Calculated properties

Crystal, Symmetry, System, Method, Remark, Result, lab value
cubic SnBaO3, -, -, PET-OMat-S (machine-learned potential), -, "G_VRH 87.35 GPa; polycrystalline Young's modulus (Hill) 215.1 GPa; VRH Poisson's ratio 0.231; speed of sound (longitudinal, polycrystalline) 6.032 km/s; polycrystalline transverse sound velocity 3.566 km/s; Debye temperature from elastic wave velocities 480.1 K", "shear modulus 99.9 GPa (ceramic, 298 K, 95% dense), Young's modulus 244 GPa (ceramic, 298 K, 95% dense), Poisson's ratio 0.22 (ceramic, 298 K, 95% dense, derived from measured E and G), longitudinal speed of sound 6.37 km/s (at 95% of full density, at room temperature, by ultrasonic pulse-echo, on a polycrystal), transverse speed of sound 3814 m/s (cubic, ceramic, about 95% dense, ultrasonic pulse-echo), Debye temperature 522 K (ceramic, from elastic constants, 95% dense, ultrasonic pulse-echo)"
ZnHg4S5, "I-4m2, No. 119", "(100) face, 6.1 Å thick film", SOGGA, -, valence band maximum below the vacuum level 5.43 eV, -
IrMnCrSi, "F-43m, No. 216", -, DFT (LDA), doubtful, D(E) averaged from about 0.2 eV below to about 0.2 eV above E_F 0.315 states/eV per atom; mean magnitude of the group velocity on the Fermi surface 2.375 10⁵ m/s; spin polarisation in the vicinity of the Fermi level 73.90 %; maximum local spin moment 2.643 Bohr magnetons, -
Ir5Ca2B4, "Fmmm, No. 69", "Au substitutional on Ir (site 3 of 3), substituted fraction x = 1/15", DFT-r2SCAN, -, "a 5.502 Å; lattice parameter b 9.880 Å; lattice constant c 11.29 Å; ⟨d_NN⟩ (dopant site, 4-fold coordination) 2.262 Å; relative change in mean atomic volume 0.894 %", -
Mg3Ga, Pmmn, "Sn substituting for Ga, 1 in 8", PET-MAD-S 1.6 (machine-learned potential), -, substitution energy 0.00 eV, -
NiPt9Sc2, "P4/mmm, No. 123", "Au substitutional on Pt (site 1 of 4), substituted fraction x = 1/18", DFT-PBEsol, -, "a 3.922 Å; lattice constant c 11.74 Å; ⟨d_NN⟩ (dopant site, 12-fold coordination) 2.753 Å; relative change in mean atomic volume 0.592 %", -
In4NP2As, "Pmm2, No. 25", "Ge substitutional on P, substituted fraction x = 1/8", HSE12, -, D(E) averaged from about 0.4 eV below to about 0.4 eV above E_F 0.111 states/eV per atom, -
Mn2CoAl, F-43m, "Sb substituting for Co, 1 in 8", DFT-r2SCAN, "doubtful: the moment doesn't fit the electron count, so bands are partly filled on this k-mesh", calculated electronic gap between occupied and empty levels 0.000 eV, -
Fe2Mn5, "C2/c, No. 15", -, PET-OMat-S (machine-learned potential), -, bulk elastic modulus 153 GPa, -
MoVSb4, "Cm, No. 8", "Bi substitutional on Sb (next to 2 Mo, 3 Sb and 1 V), substituted fraction x = 1/24", DFT-HSE06, -, D(E) averaged from about 0.4 eV below to about 0.4 eV above E_F 0.317 states/eV per atom, -
AlPd2Nb, "P4/mmm, No. 123", -, mBEEF, -, D(E) averaged from about 0.4 eV below to about 0.4 eV above E_F 0.589 states/eV per atom, -
Hf2MnB2, P4/mbm, "(101) surface, 7.3 Å film", DFT-r2SCAN, -, magnetization M 0.30 μB per atom, -
Al10As3P5Sb2, "Pm, No. 6", -, DFT-PBEsol, -, density 4.109 g/cc; average distance from each atom to its closest neighbor 2.536 Å; a 6.329 Å; lattice parameter b 3.644 Å; lattice constant c 15.78 Å; interaxial angle β in the conventional cell 97.53 degrees, -
AlTa4C3, "P63/mmc, No. 194", "Ag substitutional on Al, dopant: Ag, 25%", DFT-HSE06, -, D(E) averaged from about 0.4 eV below to about 0.4 eV above E_F 0.268 states/eV per atom, -
In2CaSr2As4, "C2/m, No. 12", "(110) face, 8.1 Å thick film", DFT (LDA), doubtful: it includes the strain energy of another functional's geometry, surface energy per unit area 0.76 J/m², -
Al3PdSr, "I4mm, No. 107", "(100) face, 10.8 Å thick film", DFT-r2SCAN, -, average distance from each atom to its closest neighbor 2.676 Å; distance between the top and bottom atomic planes of the slab 8.925 Å; separation of the closest pair of atoms 2.472 Å, -